DFT results

Compound; Space group; System; Theory; Remark; Result; lab value
YCuTe2; P3m1; temperature: 600, bands: hse06, carriers: electrons, doping: 19; strained cells' stresses (r2SCAN+rVV10); -; input longitudinal modulus for the AMSET calculation 93 GPa; -
HfTaAlC; P-6m2; (20-21) surface; DFT (r2SCAN); -; surface energy γ 2.21 J m⁻²; -
3R-CaGe2; R-3m; -; DFT (r2SCAN); -; volume 23.9 Å³/atom; -
ScTi2N3; Immm; -; DFT (r2SCAN); -; volume 10.0 Å³/atom; -
ZrCoH3; Cmcm; -; DFT (r2SCAN); -; net magnetic moment μ 0.00 μ_B/atom; -
CaTa2Ru3; P-3m1; spin-orbit: if heavy; the bands' velocities (r2SCAN, with PBEsol's spin-orbit correction); -; r2SCAN plasma frequency 3.74 eV; -
Al5As3Se2S; Pmm2; carriers: both; a thermal average over PBEsol's bands (fitted to HSE06's, with spin-orbit coupling); -; HSE06 hole conductivity mass m*_cond 0.444 m_0; -
Zn4(P2S6)3; C2/m; -; r2SCAN+rVV10; -; lattice thermal conductivity along the most conductive direction at 300 K (BTE, r2SCAN) 2.30 W/(m·K); -
Sr2PdSi3; P6/mmm; -; DFT (r2SCAN); -; bulk modulus 69 GPa; -
BiCoTeO6; P-31c; -; DFT (r2SCAN); -; εs 21.9; -
Na3Ta12O31; Pm; -; DFT (r2SCAN); -; "width of the transparency window above the lowest plasmon 2.78 eV; width of the energy window where the principal components of Re ε differ in sign 0.53 eV; chroma in the L*a*b* color space 3; L* colour parameter 46; red–green coordinate a* 0.00; b* component in CIE L*a*b* color space -3"; -
Sc4SiS2; Cmc2_1; -; DFT (r2SCAN); -; volume 19.4 Å³/atom; -
iron dititanate; Cmcm; temperature: 300; Boltzmann equation in the hybrid HSE06; without scattering by spins; "average κL at 300 K (HSE06, BTE) 7.25 W/(m·K); lowest directional lattice thermal conductivity at 300 K from the Boltzmann transport equation with HSE06 6.82 W/(m·K); ratio of maximum to minimum directional lattice thermal conductivity at 300 K from the Boltzmann transport equation with HSE06 1.17"; -
Li4Mn3Ti5O16; Cm; -; r2SCAN+U; -; "elastic shear modulus 69 GPa; Young's modulus (Y) 178 GPa"; -
Sr3AlN3; P63/m; -; DFT (r2SCAN); -; volume 19.2 Å³/atom; -
LuAlO3; Pnma; -; DFT (r2SCAN); -; "elastic shear modulus 128 GPa; Young's modulus (Y) 323 GPa"; -
Mg4Ag3Sn; R-3m; -; r2SCAN, with independent particles; -; "film extinction coefficient at 193 nm 1.46; film n at 193 nm 0.55; thickness for OD 3 at 193 nm 81 nm"; -
scheelite-type barium molybdate; I4_1/a; -; B3LYP; -; volume 17.4 Å³/atom; volume = 16.67 Å³/atom (298 K, diffraction)
ordered Mg0.25Zn0.75Se; I-42m; -; HSEsol; -; calculated E_gap 2.62 eV; -
monoclinic silver(I,III) oxide; -; -; DFT (r2SCAN); -; volume 13.5 Å³/atom; volume = 13.33 Å³/atom (diffraction)
chromium arsenide; P6_3/mmc; (20-23)-oriented surface; DFT (r2SCAN); -; vacuum work function 4.56 eV; -
LiCd2InSe4; Pmn2_1; -; DFT (r2SCAN); -; volume 27.6 Å³/atom; -
Mg2ZnTe3; Cc; -; AMSET without the carriers' screening of phonons (r2SCAN's bands fitted to HSE06's, with spin-orbit coupling); -; "fraction of electron scattering due to polar phonons in the pure crystal at 600 K 96 %; ratio of the maximum n-type power factor along the best axis to the worst-axis power factor at the same carrier concentration (AMSET, 600 K) 1.1; peak n-type thermoelectric power factor S²σ at 600 K along the most favorable axis, from AMSET 4.1 μW/(cm K²); electron conductivity σn at 600 K (10¹⁹ electrons/cm³, AMSET) 130 S/cm; AMSET-calculated mobility at 600 K for an electron concentration of 10¹⁹ cm⁻³ 81 cm²/(V s)"; -
CdGaBO4; I-4; -; Meep, on r2SCAN with the gap of HSE06; -; "wire grid polarizer contrast ratio at 193 nm 7.7 dB; transmittance of the wire-grid polariser at a wavelength of 193 nm 61 %"; -
MgPt2Ge; Cmcm; -; r2SCAN+rVV10, from the Fermi surface; -; average Drude plasma frequency 5.02 eV; -
LiNi4O8; C2/m; temperature: 300; r2SCAN+U; -; "Γ_4ph/Γ_total of heat-carrying phonons at 300 K (r2SCAN+U, BTE) 12.1 %; mean free path at which the normalized cumulative κph reaches 0.5 at 300 K in r²SCAN+U BTE calculations 11.1 nm"; -
CrB-type ZrPt; -; (111)-oriented surface; r2SCAN+rVV10; -; surface energy γ 1.91 J m⁻²; -
Ca2NiRh4B4; Fmmm; -; r2SCAN, quasi-harmonic to first order; -; "direction-averaged linear expansion coefficient αL(300 K) computed with the r2SCAN functional 8.4 ppm/K; r²SCAN mean coefficient of linear thermal expansion (CLTE) between 300 and 1000 K 9.7 ppm/K; thermodynamic Gruneisen parameter γth at T = 300 K from the r2SCAN meta-GGA 1.48; αV BT (300 K, r²SCAN) 3.87 MPa/K"; -
Tl2Cu2ZrTe4; C2/m; -; hybrid DFT (HSE06); -; calculated direct band gap 0.18 eV; -
Mg3TaIr4; P4/mmm; -; DFT (r2SCAN); -; volume 14.9 Å³/atom; -
RhAs2O6; P4_2/mnm; -; DFT (r2SCAN); -; "elastic shear modulus 97 GPa; Young's modulus (Y) 253 GPa"; -
1T-germanium(IV) sulfide; P-3m1; -; TASK; -; excess of the minimum direct energy gap over Eg (DFT, TASK functional) 0.56 eV; -